DFT results

Task: estimate the r²SCAN result for Hf2CaBaO6 (Fm-3m).
Answer: density 7.420 g cm⁻³, average nearest-neighbor distance ⟨dNN⟩ 2.237 Å, unit-cell parameter a 8.264 Å and ⟨d⟩ from the Hf site to its 6 NNs 2.066 Å

Task: estimate the rSCAN result for MgZnGe2O6 (Cm) (remark: doubtful).
Answer: directional harmonic mean hole mass ⟨1/mh*⟩⁻¹ 4.470 mₑ

Q: What does GGA-PBEsol give for BaCaSb4 (Pm)?
A: The unit-cell parameter a is 4.745 Å, the lattice parameter b is 4.318 Å, the unit-cell parameter c is 9.265 Å, the density is 5.966 g cm⁻³, the average nearest-neighbor distance ⟨dNN⟩ is 3.088 Å and the conventional unit cell angle β is 103.1 °.

Task: estimate the GGA-PBE result for Cd4SrBaAs4 (P-3m1) (pressure: 2 GPa).
Answer: average volume per atom 26.3 Å3/atom

Task: estimate the PET-OMAD-S (machine-learned potential) result for NbSi2C2Sn (P3m1).
Answer: second-order elastic constant C11 154.6 GPa, second-order elastic constant C12 158.6 GPa, second-order elastic constant C13 85.80 GPa, second-order elastic constant C33 384.0 GPa and second-order elastic constant C44 -375.0 GPa

Q: What does GGA-PBEsol give for YInN2 (Cm) (+3.6% biaxial strain in the (010) plane, other dimensions held)?
A: The conduction-band effective mass is 0.13 mₑ.

Task: estimate the revPBE result for LiIn (Pm-3m).
Answer: heat of formation -0.28 eV/atom

Q: What does GGA-PBE give for HfSi6C4Ge3 (R3m)?
A: The density is 4.902 g cm⁻³, the average nearest-neighbor distance ⟨dNN⟩ is 2.076 Å, the unit-cell parameter a is 3.089 Å, the unit-cell parameter c is 75.39 Å and the ⟨d⟩ from the Hf site to its 10 NNs is 2.982 Å.

Q: What does GGA-PBE give for orthorhombic tridymite (SiO2) (C2221) (+1.2% uniaxial strain along [100])?
A: The average volume per atom is 16.0 Å3/atom.
In the lab, unstrained SiO2 (C2221) shows a volume of 15.08 Å³/atom (diffraction).

Q: What does r2SCANh give for SnSSe (P3m1) (+0.8% biaxial strain in the (0001) plane)?
A: The calculated lowest direct band-gap energy E_dir is 1.556 eV.

Q: What does r²SCAN give for Si4C (Cm) (+1% biaxial strain in the (0001) plane)?
A: The average volume per atom is 16.2 Å3/atom.

Q: What does GGA-PBE give for MnCaTe2 (C2/m) (-0.75% strain applied along the [010] axis)?
A: The maximum distance from Mn to its first-shell neighbors is 2.972 Å and the average transverse strain is 0.208 %.

Task: estimate the PET-MAD-S 1.6 (machine-learned potential) result for AlGaAsSb (R3m) (pressure: 1 GPa).
Answer: frequency of the lowest Γ-point optical mode (negative values denote imaginary frequencies) 58.92 1/cm

Q: What does PBE+D3(BJ) give for In2SeS (R3m) (remark: without LO-TO splitting)?
A: The ω_max(Γ) is 262 1/cm.

Q: What does PBE+D3(BJ) give for an isolated sheet of PtSeTe (+0.5% equibiaxial in-plane strain)?
A: The density of electronic states g(E) within roughly 0.2 eV on either side of the Fermi level is 0.307 states/eV per atom, the strain energy per atom is 0.565 meV per atom and the average in-plane stress (tensile positive) is 1.251 N/m.

Q: What does MACE-MPA-0 (machine-learned potential) give for Pt5CoFe6 (P4/mmm)?
A: The bulk modulus K is 217 GPa.

Q: What does MACE-MPA-0 (machine-learned potential) give for RhCd2 (P4/mmm) (+1.6% biaxial strain in the (001) plane)?
A: The average volume per atom is 22.4 Å3/atom.

Task: estimate the r²SCAN result for BaCaMg4P4 (P2/m).
Answer: directional harmonic mean hole mass ⟨1/mh*⟩⁻¹ 0.423 mₑ

Task: estimate the GGA-PBE result for CdLu2Se4 (Fd-3m) (ε_biax = +1.5% in the (110) plane).
Answer: average volume per atom 28.9 Å3/atom

Q: What does DFT-LDA give for an isolated sheet of indium monochloride (InCl)?
A: The conduction-band effective mass is 0.33 mₑ.

Task: estimate the r²SCAN result for Hf2SnBaO6 (Pmm2) (+1.6% equibiaxial strain in (001), other strain components zero).
Answer: average nearest-neighbor distance ⟨dNN⟩ 2.173 Å, shortest O–neighbor distance in the first coordination shell 2.006 Å and maximum distance from O to its first-shell neighbors 2.168 Å

Q: What does HSE give for an isolated sheet of GeSb2STe3?
A: The calculated lowest direct band-gap energy E_dir is 0.726 eV.

Q: What does GFN1-xTB (tight binding) give for MoW2NbSe8 (Pmm2) (-2% strain applied along the [001] axis)?
A: The strain energy per atom is 3.392 meV per atom and the axial stress under uniaxial loading (tensile positive) is -2.951 GPa.

Task: estimate the DFT-LDA result for TiSnO2Te (Pmm2).
Answer: average volume per atom 19.1 Å3/atom

Q: What does vdW-DF-cx give for MoW3S8 (P-6m2)?
A: The average volume per atom is 17.7 Å3/atom.

Q: What does PET-OMat-S (machine-learned potential) give for D023 HfAl3 (I4/mmm) (+2% biaxial strain in the (110) plane)?
A: The strain energy per atom is 9.285 meV per atom and the half-trace of the in-plane stress tensor (compression negative) is 4.233 GPa.

Q: What does PET-MAD-S 1.6+D3(BJ) (machine-learned potential) give for wurtzite cadmium monosulfide (P63mc) (ε_biax = -0.8% in the (0001) plane)?
A: The strain energy per atom is 0.914 meV per atom and the half-trace of the in-plane stress tensor (compression negative) is -0.735 GPa.

Task: estimate the r²SCAN result for α-GaPO4 (P3121).
Answer: calculated lowest direct band-gap energy E_dir 5.690 eV
Experimentally, it has a band gap of 7.1 eV.

Q: What does HSE06@PBE give for PbSnSSe (Pm)?
A: The calculated lowest direct band-gap energy E_dir is 1.352 eV.

Q: What does MACE-MPA-0 (machine-learned potential) give for rock-salt zinc monoxide?
A: The bulk modulus K is 183 GPa.
In the lab, it shows a bulk modulus of 194 GPa (powder, 300 K, high-pressure X-ray diffraction).

Task: estimate the GGA-PBEsol result for TiZnH6 (R-3m) (pressure: 20 GPa).
Answer: unit-cell parameter a 3.047 Å, unit-cell parameter c 15.20 Å, density 4.864 g cm⁻³, average nearest-neighbor distance ⟨dNN⟩ 1.706 Å and ⟨d⟩ from the Ti site to its 14 NNs 1.922 Å

Q: What does GGA-PBE give for TaSiCSn (Pmm2) (at 20 GPa)?
A: The density of electronic states g(E) within roughly 0.2 eV on either side of the Fermi level is 0.429 states/eV per atom.